## HgMnV3O10 (C2/m)
r2SCAN results
total magnetic moment per atom: 0.20 μB per atom

## CuPt-ordered Ga₀.₅Al₀.₅As, +2.4% uniaxial deformation along [0001]
GFN1-xTB (tight binding) results
volume per atom: 23.1 Å^3/atom

## cubic SnZr₃Ge₄ (P4̄3m, cubic)
MACE-MPA-0 (machine-learned potential) results
bulk modulus: 54 GPa

## monoclinic ordered Sc₀.₅In₀.₅N (C2/m, monoclinic)
LAK results
remark: doubtful: it includes the strain energy of another functional's geometry
formation energy: -0.96 eV per atom

## zinc-blende AlP (F-43m)
GFN1-xTB (tight binding) results
remark: without LO-TO splitting
highest optical phonon frequency at Γ: 369 cm-1
observed: zone-centre TO phonon 54.6 meV (300 K)

## trigonal WHfS₃Te (P3m1, trigonal), pressure: 1.5 GPa
r2SCAN+D3(BJ) results
volume per atom: 21.0 Å^3/atom

## tetragonal ZrSF₂ (P4/mmm, tetragonal)
AM05 results
second-order elastic constant C33: 311.3 GPa
second-order elastic constant C44: 20.66 GPa
Poisson's ratio from the Hill-averaged bulk and shear moduli: 0.303
polycrystalline longitudinal sound velocity: 6.711 km s⁻¹
transverse acoustic velocity vT in polycrystalline form: 3.565 km s⁻¹
Debye characteristic temperature from elastic data: 428.2 K

## rhombohedral Ag₃AsS₃ (R3c, rhombohedral)
PBEsol results
unit-cell edge length a: 10.63 Å
lattice parameter c: 8.778 Å
density: 5.737 g/cc
average nearest-neighbor distance: 2.349 Å
minimum first-shell distance around As: 2.301 Å
d_max from As to its first coordination shell: 2.301 Å
observed: a = 10.76, c = 8.66 Å (proustite), density 5.57 g/cm³ (proustite)

## Sr2ZrTiO6 (I4/m)
PBE results
theoretical direct band gap: 2.648 eV

## tetragonal YFe₂Si₂ (I4/mmm, tetragonal), +2% biaxial strain in (001), no Poisson relaxation
PBEsol results
remark: doubtful
strain-induced change in total energy: 11.78 meV/atom

## orthorhombic ordered Ba₀.₅Ca₀.₅TiO₃ (Imm2, orthorhombic), +2% biaxial strain parallel to (100)
PBE results
effective mass of electrons: 0.94 m_0

## Pb2ZrTiO6 (I4/m)
PBE results
directionally averaged hole effective mass (harmonic mean): 0.714 m_0

## orthorhombic Li₂AgCl₃ (Immm, orthorhombic), +2.4% biaxial strain in (100), no Poisson relaxation
r2SCAN+D3(BJ) results
effective mass of electrons: 0.46 m_0

## trigonal ordered ZnS₀.₅Se₀.₅ (P3m1, trigonal), +1.5% uniaxial deformation along [112̄0]
Stillinger-Weber (force field) results
strain-induced change in total energy: 1.231 meV/atom
stress along the uniaxial loading direction (positive for tension): 1.248 GPa

## tetragonal HfO₂, +1.5% biaxial strain parallel to (001)
LDA results
theoretical bandgap: 4.34 eV
observed: unstrained HfO2 (amorphous): band gap 5.7 eV (electron energy loss spectroscopy)

## HfPtSe₂Te₂, two-dimensional crystal
LDA results
remark: doubtful
electron work function: 5.01 eV

## Si (Pm-3m)
r2SCAN results
electronic DOS in a window of about ±0.2 eV centered on the Fermi energy: 0.400 states/eV per atom
Fermi velocity averaged over the Fermi surface: 13.73 10⁵ m/s

## tetragonal ordered Hf₀.₂Zr₀.₈Se₂ (I4/m, tetragonal)
PBEsol results
density: 6.435 g/cc
average nearest-neighbor distance: 2.763 Å
unit-cell edge length a: 10.28 Å
lattice parameter c: 6.515 Å
average of the 4 shortest interatomic distances from the Se site: 2.819 Å

## Ti2W3 (Fmmm), -1.5% biaxial strain in the (010) plane
r2SCAN results
theoretical bandgap: 0.00 eV

## NaLaHf2Te6 (Amm2)
PBE results
formation energy: -0.78 eV per atom

## cubic K₂TeCl₆
LDA results
remark: without LO-TO splitting
highest optical phonon frequency at Γ: 305 cm-1
observed: K2TeCl6 (phase not stated): highest zone-centre phonon 301 cm⁻¹ (Raman-active A1g Te-Cl stretch, IR and Raman)

## rhombohedral TaV₂MoO₆ (R3, rhombohedral), +0.5% uniaxial deformation along [0001]
CHGNet 0.3.0 (machine-learned potential) results
remark: doubtful: it relaxed to a cell whose proportions differ from the given one's by over 8%
strain-induced change in total energy: 0.078 meV/atom
stress along the uniaxial loading direction (positive for tension): 0.346 GPa

## tetragonal SrAl₂ZrO₆ (P4/mmm, tetragonal)
PBEsol results
effective mass of electrons: 0.59 m_0

## hexagonal NaAlMnO₄ (P6₂22, hexagonal)
PBE+U results
largest single-site spin moment (m_max): 3.020 μ_B

## Ta3NbRu4 (I4/mmm), +3.6% uniaxial strain along [001], other dimensions held
MACE-MPA-0 (machine-learned potential) results
strain-induced change in total energy: 24.59 meV/atom
stress along the uniaxial loading direction (positive for tension): 12.98 GPa

## monoclinic ordered PdNiGe₀.₅Si₁.₅ (Pm, monoclinic)
TPSS results
electronic DOS in a window of about ±0.2 eV centered on the Fermi energy: 0.266 states/eV per atom

## monoclinic ordered Zr₀.₅Ti₀.₅H₂ (C2/m, monoclinic)
RPBE results
density of states at the Fermi energy: 0.301 states/eV per atom

## rock-salt ZnO (Fm-3m), +1.5% shear strain between [110] and [001]
HSE06@PBE results
theoretical direct band gap: 3.333 eV
observed: unstrained ZnO (P63mc): band gap 3.35 eV (300 K)

## zinc-blende ZnSe (F4̄3m, cubic), -3% biaxial strain parallel to (001)
MACE-MPA-0 (machine-learned potential) results
remark: without LO-TO splitting
highest optical phonon frequency at Γ: 205 cm-1
observed: unstrained ZnSe (zinc blende, F-43m): highest zone-centre phonon 205 cm⁻¹ (powder, 300 K, Raman scattering)

## monoclinic ordered Zr₀.₅Hf₀.₅GeSi (C2, monoclinic)
MACE-MPA-0 (machine-learned potential) results
volume per atom: 17.1 Å^3/atom

## Sb2CoFeO6 (R3)
PBEsol results
density: 6.607 g/cc
average nearest-neighbor distance: 1.960 Å
unit-cell edge length a: 5.423 Å
lattice parameter c: 13.45 Å
average of the 6 shortest interatomic distances from the Co site: 1.916 Å

## monoclinic GeSi₆C (Pm, monoclinic), +2.4% uniaxial deformation along [010]
LDA results
electronic DOS in a window of about ±0.2 eV centered on the Fermi energy: 0.081 states/eV per atom